DFT results

When the (11-20) face of trigonal InGaAs2 [P3m1, no. 156] (8.4 Å film) is calculated with PBEsol, the calculated direct band gap is 1.109 eV. Measurements on Ga0.5In0.5As (alloy, F-43m) find a band gap of 0.72 eV (polycrystal, 300 K, direct, n = 5e16 to 2.5e18 cm-3, photoconductivity). We ran LDA on a neutral As interstitial in Al2AsSb [P3m1] (48-atom cell, from the pure elements) (remark: doubtful: it includes the strain energy of another functional's geometry) and found that its defect formation energy is 2.43 eV. We ran HSE06 on Cs2TlGaCl3F3 [R3m] (remark: doubtful: it includes the strain energy of another functional's geometry) and found that its formation energy referenced to the R3m phases of Cs2Tl2Cl3F3 and Cs2Ga2Cl3F3 is 172.1 meV atom⁻¹. When orthorhombic ZrWGe2Si2 [Amm2, no. 38] is calculated with PBE, the ΔHf is -0.21 eV/atom. When the (10-10) face of wurtzite magnesium telluride (15.8 Å film) is calculated with HSE06@PBE, the ionization energy is 6.34 eV. When the (110) face of cubic LiPd2Cu [Fm-3m, no. 225] (4.2 Å film) is calculated with LDA (remark: doubtful: it includes the strain energy of another functional's geometry), the surface formation energy is 1.50 J m-2. We ran MACE-MPA-0 (machine-learned potential) on the (110) face of tetragonal silica [I-4, no. 82] (6.3 Å film) (remark: doubtful) and found that its surface formation energy is 1.59 J m-2. Experimentally, SiO2 (amorphous) has a mean surface energy of 0.26 J/m² (296 K, total surface energy (enthalpy), heat of solution). When the (100) surface of tetragonal BaPbO3 [I4/mcm] (12.0 Å film) is calculated with PBEsol, the conduction band minimum below the vacuum level is 5.81 eV. When a nanosheet of monoclinic WSSe [Cm, no. 8] (2 layers) is calculated with HSE06@PBE, the calculated band gap Eg is 1.79 eV. As measured, WSSe (P3m1) has an optical gap of 1.84 eV (film, 1 layer, photoluminescence band centre). When the (110) face of zinc-blende aluminum arsenide [F-43m, no. 216] (10.1 Å film) is calculated with PBE, the surface formation energy is 0.71 J m-2. When orthorhombic MgCdHgTe3 [Imm2, no. 44] is calculated with r2SCAN, the calculated band gap Eg is 1.01 eV. We ran PBE on a Vac_Ge⁰ center in orthorhombic Ti4Si3Ge [Fmmm, no. 69] (32-atom cell, from the pure elements) and found that its defect formation energy is 1.79 eV. When the (100) face of orthorhombic InGaSb2 [Pmn2_1, no. 31] (4.5 Å film) is calculated with r2SCAN, the conduction band minimum below the vacuum level is 3.79 eV. We ran r2SCAN on a (010) thin film of HfVO4 (about 13 Å thick ({110} on the underlying tetragonal axes)) and found that its net magnetization is 0.17 μ_B/atom. When an As_i⁰ center in trigonal Ga3AlN2As2 [P3m1, no. 156] (32-atom cell) is calculated with PBE, the maximum host-atom displacement is 1.127 angstrom. We ran PBE on P substituting for O (site 1 of 2) in Mg2GeO4 [P-3m1] (1 in 16) and found that its calculated widest gap in the density of states around EF is 0.648 eV and its calculated energy gap between occupied and unoccupied states is 0.410 eV. In the lab, Mg2GeO4 (spinel, Fd-3m) shows an optical gap of 5.1 eV (film, spectroscopic ellipsometry).